VClBr3 (Pmn21), at a pressure of 2 GPa by LDA+U -> largest atomic spin magnetic moment 1.068 μ_B
NiGeO3 (R3c), on the lattice of NiSnO3 by HSE06 -> largest atomic spin magnetic moment 1.763 μ_B
Sr2ScRuO6 (Fm-3m), with the lattice vectors of Ba2ScRuO6 by r2SCAN -> largest atomic spin magnetic moment 1.791 μ_B [observed: unstrained Sr2ScRuO6 (P21/c): ordered moment 1.97 μB (for Ru, 3 K, neutron powder diffraction)]
Ni2GeO4 (Fd-3m), +2% biaxial strain in the (001) plane by optB86b-vdW -> largest atomic spin magnetic moment 1.553 μ_B [observed: unstrained Ni2GeO4 (spinel, Fd-3m): ordered moment 2.2 μB (for Ni, neutron diffraction)]
Ba2MoZnN (P4/mmm) by PBEsol (remark: doubtful: the result may have an error that comes from the set-up or the analysis) -> largest atomic spin magnetic moment 0.829 μ_B
VPt2S6 (C2/m) by PBEsol+SOC -> largest atomic spin magnetic moment 1.068 μ_B, magnitude of the largest atomic orbital magnetic moment 0.036 μ_B
CdI2-type vanadium diiodide, under uniaxial strain of -3% in the [1-100] direction by r²SCAN+D3(BJ) -> largest atomic spin magnetic moment 2.801 μ_B, energy relative to the unstrained structure 5.177 meV/atom, σ_uniaxial (tensile > 0) -1.701 GPa
Cu2MnGeS2Te2 (Fmm2) by HISS -> largest atomic spin magnetic moment 4.555 μ_B